compound  symmetry  system  functional  remark  result  observed
MgGa2SnN4  No. 121  -  PBEsol  -  volume 12.6 Å³/atom  -
MnPtCu2  I4/mmm  -  PET-OMat-S (machine-learned potential)  -  softest optical mode frequency at q = 0 (negative if unstable) 138.1 cm^-1  -
PSeBr  No. 160  -  r2SCAN+D3(BJ)  -  softest optical mode frequency at q = 0 (negative if unstable) 87.97 cm^-1  -
Pb2MgSSe2  No. 44  [100] axis strained by +1.5%, remaining dimensions unchanged  PBEsol  -  calculated lowest direct band-gap energy E_dir 1.065 eV  -
Ga2Al3P4As  No. 44  at 8 GPa  LDA  -  volume 18.8 Å³/atom  -
GaSb  No. 12  -  PBEsol  -  volume 28.8 Å³/atom  -
NiZn2Si  I4/mmm  -  r2SCAN  -  ΔEf -0.02 eV/atom  -
Nb5Pd  No. 65  -1% equibiaxial strain in (010)  HSE06  -  softest optical mode frequency at q = 0 (negative if unstable) 107.2 cm^-1  -
Ta3NbW2Mo2  No. 107  -  MACE-MPA-0 (machine-learned potential)  -  volume 17.0 Å³/atom  -
Rb2Se  No. 43  -  r2SCAN  without LO-TO splitting  top zone-centre optical mode 115 cm^-1  -
CsLiOsO4  No. 82  -  r2SCAN+D3(BJ)  -  softest optical mode frequency at q = 0 (negative if unstable) 70.10 cm^-1  -
TiPd2  I4/mmm  -2% uniaxial strain along [001]  PBEsol  without LO-TO splitting  top zone-centre optical mode 220 cm^-1  -
HfRu2P2  No. 139  -  PBEsol  -  softest optical mode frequency at q = 0 (negative if unstable) 78.90 cm^-1  -
KLaS2  No. 166  uniaxial strain ∥ [1-100]: -3%  revTPSS  -  volume 28.8 Å³/atom  unstrained KLaS2 (R-3m): volume = 28.79 Å³/atom (300 K, diffraction)
2H-WS2  -  -  GFN1-xTB (tight binding)  doubtful: it relaxed to a cell whose proportions differ from the given one's by over 8%  volume 17.1 Å³/atom  volume = 17.68 Å³/atom (diffraction)
ZrTe2  No. 166  -1% equibiaxial strain in (0001)  r2SCAN+D3(BJ)  without LO-TO splitting  top zone-centre optical mode 219 cm^-1  -
KLiTa2O6  No. 225  -  HSE06  -  calculated band gap 3.69 eV  -
CoNi2IrAl4  Pmmm  -  HSE06  -  calculated band gap 0.00 eV  -
Co2Fe  No. 15  uniaxial strain ∥ [010]: +1.2%  r2SCAN  -  magnetization M 2.05 Bohr magnetons per atom  -
CuZr2  No. 12  at 5 GPa  HSE06  -  calculated band gap 0.00 eV  CuZr2 (I4/mmm) at ambient pressure: band gap = 0 eV (a metal, no gap)
Pb5SnS5Se  No. 156  -  PET-MAD-S 1.6 (machine-learned potential)  without LO-TO splitting  top zone-centre optical mode 245 cm^-1  -
MoP  Pnma  -  PBEsol  -  volume 14.2 Å³/atom  MoP (P-6m2): volume = 14.35 Å³/atom (diffraction)
NbCoPdSi2  No. 119  -  r2SCAN  -  softest optical mode frequency at q = 0 (negative if unstable) 112.8 cm^-1  -
Ca2Zn3  No. 71  -  PBEsol  -  ΔEf -0.25 eV/atom  -